compound	space group	case	theory	remark	result	lab value
Ge$_2$V	I4/mmm	pressure: 3 GPa	PET-OMAD-S (machine-learned potential)	without LO-TO splitting	ω$_{max}$(Γ) 250 cm⁻¹	-
D023 HfAl3	I4/mmm	-	MACE-MPA-0 (machine-learned potential)	-	volume 17 Å³ per atom	-
CMoNbSi	P3m1	P3m1 ordered phase, 57% dissimilar pairs	SevenNet-0 (machine-learned potential)	-	total energy with respect to the P3m1 configuration with 14% unlike-atom pairs -28.50 meV per atom	-
2H β-GaSe	-	+2.4% equibiaxial strain in (0001), other strain components zero	r2SCAN+D3(BJ)	-	E$_{strain}$ 10.16 meV per atom; mean in-plane stress σ$_∥$ (positive = tensile) 2.839 GPa	-
TaZn$_2$	Fd-3m	+1% strain applied along the [111] axis	LDA (VWN)	doubtful: it includes the strain energy of another functional's geometry	E$_{strain}$ 6.233 meV per atom	-
ordered In$_{0.25}$Ga$_{0.25}$Al$_{0.5}$Sb	Pm	-	PBEsol	-	E$_f$ -0.1 eV/atom	-
CdZn3O4	P-43m	-	PBEsol	-	G$_H$ 31.28 GPa; VRH Young's modulus 87.02 GPa; elastic tensor component C$_{11}$ 154.7 GPa; elastic tensor component C$_{12}$ 122.7 GPa; elastic tensor component C$_{44}$ 48.86 GPa	-
Ba$_3$O$_9$Ti$_2$Zr	Cmm2	pressure: 5 GPa	PBEsol	-	distance from barium to the furthest atom in its first coordination sphere 2.932 angstrom; volumetric change -3.191 %	-
MgAg2SiTe4	Fmm2	-	PBEsol	-	calculated band gap 0.6 eV	-
BiO$_4$Sc	I-4	-	PBE	doubtful	electron effective mass m* 2.74 m₀	-
Ga$_5$InP$_6$	Cm	-	rSCAN	-	calculated minimum direct band gap 1.562 eV	-
BaSnSr	Imm2	-	MACE-MPA-0 (machine-learned potential)	-	volume 43 Å³ per atom	-
AlCu	R-3m	+1.5% strain applied along the [0001] axis	PET-OMAD-S (machine-learned potential)	-	E$_{strain}$ 2.714 meV per atom; uniaxial stress (tension positive) 4.018 GPa	-
Ca$_2$Pb$_3$Si$_3$	P-4m2	-	r2SCAN+D3(BJ)	doubtful: it includes the strain energy of another functional's geometry	E$_f$ 0.0 eV/atom	-
PbF2	P42/mnm	-	PBE	-	calculated band gap 3.7 eV	PbF2 (cubic, Fm-3m): band gap = 5.0 eV
CHfInZr	P-6m2	in the unit cell of ZrTiInC	r²SCAN	-	calculated band gap 0.0 eV	-
ZrO2	Pca21	-0.8% uniaxial strain along [001]	MACE-MPA-0 (machine-learned potential)	-	volume 12 Å³ per atom	unstrained ZrO2 (Pca21): volume = 11.28 Å³/atom (diffraction)
Al$_2$O$_3$	R3m	-	rigid-ion Morse (force field)	-	volume 9 Å³ per atom	Al2O3 (R-3c): volume = 8.47 Å³/atom (diffraction)
LiIn	R-3m	-	LDA	-	electronic DOS in a window of about ±0.2 eV centered on the Fermi energy 0.436 states/eV per atom; average Fermi velocity 9.281 10⁵ m/s; energy per atom referenced to the Fd-3m structure 119.5 meV per atom	-
Ru2CoNiSi8	C2/m	-1% biaxial strain in the (001) plane	LDA	-	electronic DOS in a window of about ±0.4 eV centered on the Fermi energy 0.245 states/eV per atom	-
TaW2Nb	F-43m	-	r²SCAN	-	E$_f$ -0.1 eV/atom	-
CN$_2$Ta$_2$Ti	Pm	-	MACE-MPA-0 (machine-learned potential)	-	volume 11 Å³ per atom	-
ordered Zr$_{0.5}$Ti$_{0.5}$Se$_2$	-	2D sheet, biaxial strain ε$_∥$ = -1.6%	PBE	-	work function φ 5.3 eV	-
hexagonal FeTe	P6$_3$/mmc	-	rSCAN	-	magnetic moment per atom 1.2 μB per atom	-
HfWO5	Pmc21	-	PBEsol	-	density ρ 5.479 g/cc; ⟨d$_{NN}$⟩ 1.869 angstrom; length of lattice vector a 3.763 angstrom; cell length b 6.220 angstrom; cell parameter along the c axis 11.46 angstrom; average distance from the Hf site to its 5 nearest neighbors 2.020 angstrom	-
4H-GeC	P63mc	+2% biaxial strain in the (0001) plane, other dimensions held	SCAN	-	hole effective mass (harmonic mean over directions) 0.361 m₀; E$_{strain}$ 13.93 meV per atom; mean in-plane stress σ$_∥$ (positive = tensile) 9.576 GPa	-
rock-salt AgF	Fm-3m	-	LDA	-	average Fermi velocity 2.161 10⁵ m/s	-
ordered MgS$_{0.5}$Se$_{0.5}$	P-4m2	-	PBE	-	volume 25 Å³ per atom	-
orthorhombic CsPbBr3	Pnma	-	r²SCAN	-	volume 38 Å³ per atom	volume = 39.66 Å³/atom (293 K, diffraction)
ordered Mg$_{0.25}$Zn$_{0.25}$Cd$_{0.5}$O	Cmc2$_1$	-1.2% (010) biaxial strain	r²SCAN	-	length of lattice vector a 6.698 angstrom; cell length b 12.20 angstrom; cell parameter along the c axis 5.420 angstrom; density ρ 5.678 g/cc; ⟨d$_{NN}$⟩ 2.019 angstrom; minimum first-shell distance around O 1.947 angstrom	-
face-centered cubic Au	-	-	PBE	-	elastic tensor component C$_{44}$ 29.36 GPa; ν$_H$ 0.433; isotropic aggregate V$_P$ 3.080 km s⁻¹; transverse sound velocity v$_t$ of the polycrystalline aggregate 1.062 km s⁻¹; Θ$_D$ (elastic) 137.4 K	C44 = 42 GPa (fcc, 298 K), Poisson's ratio = 0.42, longitudinal speed of sound = 3240 m/s (293 K, hard-drawn), transverse speed of sound = 1200 m/s (293 K, hard drawn), Debye temperature = 165 K (fcc)
Cs2ZrBr3I3	R3m	-	WC	doubtful: it includes the strain energy of another functional's geometry	E$_f$ -1.6 eV/atom	-